Calculations on orthorhombic FeCo₂Ni [No. 25] with GGA-PBEsol yield a density of states within about 0.2 eV of the Fermi level of 0.945 states/eV per atom, a mean Fermi velocity of 2.574 10⁵ m/s, a spin polarisation near the Fermi level of -57.95 % and a largest spin moment on one atom of 2.378 μB.
Calculations on orthorhombic SiHfS₄ [No. 65] with GGA-PBEsol yield a density of states within about 0.2 eV of the Fermi level of 0.119 states/eV per atom.
With GGA-PBE, we obtain for TiNbAlC [P-6m2] (-0.5% biaxial strain in the (0001) plane) a density of states within about 0.2 eV of the Fermi level of 0.336 states/eV per atom.
Calculations on a two-dimensional structure of HgGaSSe with DFT-LDA yield a density of states within about 0.2 eV of the Fermi level of 0.320 states/eV per atom.
With GGA-PBE, we obtain for HgGeAsBi [R3m] (on the lattice of HgGeSbBi) a density of states within about 0.2 eV of the Fermi level of 0.573 states/eV per atom and a mean Fermi velocity of 3.273 10⁵ m/s.
With GGA-PBEsol, we obtain for cubic V₆GaSn [No. 200] (spin-paired calculation) a density of states within about 0.2 eV of the Fermi level of 1.772 states/eV per atom and an energy relative to the ferromagnetic start of 3.10 meV per V atom.
Calculations on gamma′-Ni₃Al [No. 221] with r2SCAN meta-GGA yield a density of states within about 0.2 eV of the Fermi level of 0.563 states/eV per atom, a mean Fermi velocity of 3.159 10⁵ m/s, a spin polarisation near the Fermi level of -61.55 % and a largest spin moment on one atom of 0.382 μB. Measurements on Ni3Al (Pm-3m) find an ordered moment of 0.075 μB (cubic Cu3Au type (L1_2), for Ni, magnetisation).
Calculations on rock-salt YSb with DFT-LDA yield a density of states within about 0.2 eV of the Fermi level of 0.148 states/eV per atom.